Calculated properties

CAM-B3LYP gives orthorhombic Cu3BaO4 (Cmmm) (remark: doubtful) a computed widest DOS gap near the Fermi level EF of 5.740 eV, a computed electronic gap between occupied and empty levels of 5.740 eV and a maximum spin magnetic moment on a single atom of 0.656 μ_B.
BEEF-vdW gives an In_Al center in rhombohedral Al2Co3Mo3 (R32) (site fraction 1/8) a near-Fermi-level density of states (DOS, window half-width ≈ 0.4 eV) of 0.923 states/eV per atom.
r2SCAN predicts that the (100) surface of Sr2CuOsO6 (I4/m) (8.0 Å film) has a maximum spin magnetic moment on a single atom of 0.900 μ_B.
PBEsol predicts that tetragonal PdRb2H4 (I4/mmm) has a stiffness matrix element C33 of 29.42 GPa, a stiffness matrix element C44 of 6.47 GPa, a Poisson's ratio (Hill) of 0.297, a longitudinal wave speed cL in a polycrystal of 2.674 km/s, a transverse sound velocity vt of the polycrystalline aggregate of 1.436 km/s and an elastic Debye temperature θD of 173.9 K.
HSE06@PBE predicts that CdMg4ZnO6 (Cm) has a computed widest DOS gap near the Fermi level EF of 3.413 eV and a computed electronic gap between occupied and empty levels of 3.413 eV.
MS-B86bl predicts that the tetragonal SnCu8 (1 0 0) surface (I4/mmm) (7.8 Å thin film) (remark: doubtful: it includes the strain energy of another functional's geometry) has a surface energy per unit area of 1.42 J m⁻².
GAM predicts that a (10-11) film of NiFe4 (approx. thickness: 8 Å, orientation: {733} (parent cubic basis), substitution: Ru for outermost Fe) has a near-Fermi-level density of states (DOS, window half-width ≈ 0.2 eV) of 1.046 states/eV per atom, a spin polarization near the Fermi level of -57.88 % and a maximum spin magnetic moment on a single atom of 2.938 μ_B.
rSCAN gives tetragonal InAlO2 (I4mm) an energy of mixing ΔE_mix (reference states: InO and AlO, both in space group I4/mmm) of -36.37 meV per atom.
PBEsol gives La2Pd2Au3 (C2/m) an elastic Debye temperature θD of 187.7 K.
r2SCAN+SOC gives a Pb_Sb center in rhombohedral SnSb3 (R-3m) (site fraction 1/24) a near-Fermi-level density of states (DOS, window half-width ≈ 0.4 eV) of 0.346 states/eV per atom.
r2SCAN+SOC gives the (10-10) surface of Hf3IrAu2Al3 (P-62m) (5.8 Å film) (remark: doubtful: it includes the strain energy of another functional's geometry) a surface energy per unit area of 2.12 J m⁻².
PBEsol predicts that the tetragonal Fe3S (1 0 0) surface (I-4) (8.9 Å thin film) has a near-Fermi-level density of states (DOS, window half-width ≈ 0.2 eV) of 0.892 states/eV per atom, a spin polarization near the Fermi level of -22.44 % and a maximum spin magnetic moment on a single atom of 2.543 μ_B.
HSE06 predicts that the orthorhombic perovskite ScYO3 (0 0 1) surface (10.8 Å thin film) has a computed energy band gap of 4.86 eV. In experiments on ScYO3 (amorphous), the band gap is 6.0 eV (film).
revPBE0 gives monoclinic HgCaO2 (C2/m) a shear modulus (VRH average) of 20.91 GPa, an isotropic Young's modulus in the Voigt–Reuss–Hill (VRH) scheme of 56.84 GPa, a Poisson's ratio (Hill) of 0.359, a longitudinal wave speed cL in a polycrystal of 3.880 km/s, a transverse sound velocity vt of the polycrystalline aggregate of 1.819 km/s and an elastic Debye temperature θD of 233.0 K.
SevenNet-l3i5 (machine-learned potential) gives a Co_As center in monoclinic Sc4Sb2AsTe (P2/m) (site fraction 1/4) a substitutional energy of 3.28 eV.
r2SCAN gives trigonal Zn2Au2LaBa (P-3m1) a near-Fermi-level density of states (DOS, window half-width ≈ 0.4 eV) of 0.706 states/eV per atom.
r2SCAN predicts that hexagonal Ir3Ru3W2 (P-6m2) has a lattice constant a of 5.479 angstrom and a lattice parameter c of 4.373 angstrom.
AM05 gives the rhombohedral LuNaSe2 (11-20) surface (R-3m) (10.0 Å thin film) an ionization potential (IP) of 4.36 eV.
HSE06 gives a neutral Va_N center (site 2 of 6) in orthorhombic AlSc4YN6 (Pmm2) (48-atom cell, μi = μi(pure element)) (remark: doubtful: it includes the strain energy of another functional's geometry) a formation energy of 2.85 eV.
HSE06 gives a La_Sr center in tetragonal TaSrNO2 (I4cm) (site fraction 1/8) a computed widest DOS gap near the Fermi level EF of 2.424 eV and a computed electronic gap between occupied and empty levels of 0.000 eV. In experiments on undoped TaSrNO2 (alloy, I4/mcm), the band gap is 2.16 eV (diffuse reflectance).
HSEsol predicts that a sheet of monoclinic MoNbS2Se2 (Cm) (2 monolayers) has a computed energy band gap of 0.00 eV.
HSE12 gives the trigonal GaMnMoC (11-20) surface (P-3m1) (5.9 Å thin film) a work function φ of 4.02 eV.
SevenNet-l3i5 (machine-learned potential) predicts that the (010) surface of TiNb2Mo6 (P-1) (13.3 Å film) has a surface energy per unit area of 2.41 J m⁻².
HSE06 predicts that a neutral Rh_Ti center in tetragonal Rh6TiHf (P4/mmm) (32-atom cell, μi = μi(pure element)) (remark: doubtful: it includes the strain energy of another functional's geometry) has a formation energy of 3.47 eV.
PBEsol gives Ba2Mg2Ag2AlGa (Pm) a near-Fermi-level density of states (DOS, window half-width ≈ 0.4 eV) of 0.647 states/eV per atom and an energy of mixing ΔE_mix (reference states: BaMgAgGa and BaMgAgAl, both in space group R3m) of 0.196 meV per atom.
HSE06 gives a (001) film of NiTi3 (≈8 Å thick, Ni → Fe substitution at the outermost Ni sites) a near-Fermi-level density of states (DOS, window half-width ≈ 0.2 eV) of 0.727 states/eV per atom.
r2SCAN gives tetragonal Cs2Cd2AsBi (P4mm) a lattice constant a of 4.873 angstrom and a lattice parameter c of 8.963 angstrom.
SevenNet-0 (machine-learned potential) gives trigonal In2CuNi2 (P3m1) a volume per atom of 16.1 Å3/atom.
r2SCAN+rVV10 predicts that tetragonal PdRh3 (I4/mmm) (remark: doubtful: it includes the strain energy of another functional's geometry) has a formation enthalpy of 0.08 eV/atom.
PET-MAD-S 1.6 (machine-learned potential) predicts that the trigonal In4P3As (11-20) surface (P3m1) (8.4 Å thin film) has a surface energy per unit area of 0.59 J m⁻².
PBEsol gives a (001) film of Mg4Y3Cu2 (about 8 Å thick (on the ordered crystal's own axes), with Lu for the outermost Y) an average nearest-neighbor distance ⟨dNN⟩ of 2.805 angstrom, a vertical distance between the top and bottom atoms of 5.277 angstrom and a substituent–host NN distance in the slab of 2.663 angstrom.
mBEEF gives the rhombohedral InAu2SbBi2 (11-20) surface (R3m) (7.1 Å thin film) (remark: doubtful) a near-Fermi-level density of states (DOS, window half-width ≈ 0.2 eV) of 0.411 states/eV per atom.